First-principles data

Crystal  Space group  System  experiment  Method  Remark  Result
GaAl6PAs6  R3m  neutral As vacancy (site 2 of 6), 42-atom host supercell  -  HSE06  doubtful  calculated maximum gap around the Fermi energy 0.922 eV; M_tot per cell 1 μB
cubic copper(I) nitride  -  -  band gap = 1.75 eV  vdW-DF-C09  -  calculated maximum gap around the Fermi energy 0.255 eV; calculated energy of the lowest unoccupied state relative to the highest occupied state 0.255 eV
LiBaPO4  Cc  Si substituting for P, 1 in 6  -  DD-RSH-CAM  doubtful  calculated maximum gap around the Fermi energy 5.252 eV
CaMgRuH6  F-43m  substitutional Sr impurity at the Mg site, 1 out of 8  -  GW (G₀W₀@r2SCAN)  -  calculated maximum gap around the Fermi energy 4.148 eV; calculated energy of the lowest unoccupied state relative to the highest occupied state 4.148 eV
Al2PAs  R3  Ge substituting for P (site 1 of 2), 1 in 8  -  r2SCAN  -  calculated maximum gap around the Fermi energy 0.718 eV; calculated energy of the lowest unoccupied state relative to the highest occupied state 0.000 eV
In6P5As  Pm  neutral As-on-P antisite (site 3 of 5), 24-atom host supercell  -  M08-SO  -  calculated maximum gap around the Fermi energy 2.529 eV; calculated energy of the lowest unoccupied state relative to the highest occupied state 2.529 eV
CsGaS3  P2_1/c  substitutional Ge impurity at the Ga site, 1 out of 8  undoped CsGaS3 (P21/c): band gap = 2.78 eV (powder, optical absorption edge)  GW (G₀W₀@r2SCAN)  doubtful  calculated maximum gap around the Fermi energy 1.830 eV
M'-lutetium tantalate  -  substitutional Au impurity at the Ta site, 1 out of 4  -  PBEsol  -  calculated maximum gap around the Fermi energy 1.744 eV; calculated energy of the lowest unoccupied state relative to the highest occupied state 1.621 eV
A-lanthana  -  substitutional Pb impurity at the La site, 1 out of 18  undoped La2O3 (P-3m1): band gap = 6.0 eV (indirect, approximate)  HSE06  -  calculated maximum gap around the Fermi energy 3.207 eV; calculated energy of the lowest unoccupied state relative to the highest occupied state 1.205 eV; M_tot per cell 1 μB; maximum spin magnetic moment on a single atom 0.168 μB
Zr2Sn3S7Se3  P1  -  -  rVV10  -  calculated maximum gap around the Fermi energy 0.642 eV; calculated energy of the lowest unoccupied state relative to the highest occupied state 0.642 eV
1T-platinum disulfide  -  substitutional Fe impurity at the Pt site, 11.1% Fe doping  undoped PtS2 (P-3m1): band gap = 0.95 eV  r2SCAN+rVV10  doubtful: the moment doesn't fit the electron count, so bands are partly filled on this k-mesh  calculated maximum gap around the Fermi energy 0.303 eV; calculated energy of the lowest unoccupied state relative to the highest occupied state 0.000 eV
MgHgTe2  I-42d  -  -  HSE06  -  calculated maximum gap around the Fermi energy 1.630 eV; calculated energy of the lowest unoccupied state relative to the highest occupied state 1.630 eV
ordered Cs0.5Na0.5C  Pbcm  substitutional Si impurity at the C site (5-fold site), 1 out of 16  -  HSE06  -  calculated maximum gap around the Fermi energy 3.464 eV; calculated energy of the lowest unoccupied state relative to the highest occupied state 3.464 eV
zinc aluminate spinel  Fd-3m  substitutional Ag impurity at the Al site, 1 out of 8  -  r2SCAN  -  calculated maximum gap around the Fermi energy 1.824 eV; calculated energy of the lowest unoccupied state relative to the highest occupied state 0.282 eV
KNaZn3O4  Cm  neutral Zn vacancy (site 3 of 3), 27-atom host supercell  -  HSE06  -  calculated maximum gap around the Fermi energy 1.668 eV; calculated energy of the lowest unoccupied state relative to the highest occupied state 0.199 eV; M_tot per cell 2 μB; maximum spin magnetic moment on a single atom 0.800 μB
TiSi6C7  Imm2  substitutional Ge impurity at the Si site (site 1 of 3), 16.7% Ge doping  -  LDA  -  calculated maximum gap around the Fermi energy 1.081 eV; calculated energy of the lowest unoccupied state relative to the highest occupied state 1.081 eV
Ba3SSe2  P-3m1  Br substituting for S, 1 in 4  -  PBEsol  -  calculated maximum gap around the Fermi energy 1.798 eV; calculated energy of the lowest unoccupied state relative to the highest occupied state 0.000 eV
Zn2InPN4  Pmn2_1  substitutional Fe impurity at the Zn site, 1 out of 8  -  DSH  -  calculated maximum gap around the Fermi energy 2.855 eV; calculated energy of the lowest unoccupied state relative to the highest occupied state 2.855 eV; M_tot per cell 4 μB; maximum spin magnetic moment on a single atom 3.557 μB
ScPbIO6  P312  neutral O vacancy, 27-atom cell  -  r2SCAN  -  calculated maximum gap around the Fermi energy 2.339 eV; calculated energy of the lowest unoccupied state relative to the highest occupied state 2.339 eV
clinopyroxene magnesium metagermanate  C2/c  substitutional Pb impurity at the Mg site (site 1 of 2), 12.5% Pb doping  undoped MgGeO3 (Pbca): optical gap = 5.68 eV (polycrystal, 295 K, diffuse reflectance)  DSH  -  calculated maximum gap around the Fermi energy 4.646 eV; calculated energy of the lowest unoccupied state relative to the highest occupied state 4.646 eV
Ba3Zr2TiO9  P-3m1  neutral O vacancy (next to 2 Zr), 30-atom host supercell  -  HSE06  doubtful: the moment doesn't fit the electron count, so bands are partly filled on this k-mesh  calculated maximum gap around the Fermi energy 2.303 eV; calculated energy of the lowest unoccupied state relative to the highest occupied state 0.000 eV; M_tot per cell 1.5 μB; maximum spin magnetic moment on a single atom 0.194 μB
Ba4Ti3O10  Fmm2  -  -  HISS  -  calculated maximum gap around the Fermi energy 4.575 eV; calculated energy of the lowest unoccupied state relative to the highest occupied state 4.575 eV
CsKNiC4N4  C2/c  neutral N vacancy (site 1 of 2), 44-atom host supercell  -  HSE03  -  calculated maximum gap around the Fermi energy 2.519 eV; calculated energy of the lowest unoccupied state relative to the highest occupied state 2.519 eV; M_tot per cell 1 μB; maximum spin magnetic moment on a single atom 0.227 μB
wattersite (CrHg5O6)  -  -  -  Hartree-Fock  -  calculated maximum gap around the Fermi energy 7.606 eV; calculated energy of the lowest unoccupied state relative to the highest occupied state 7.606 eV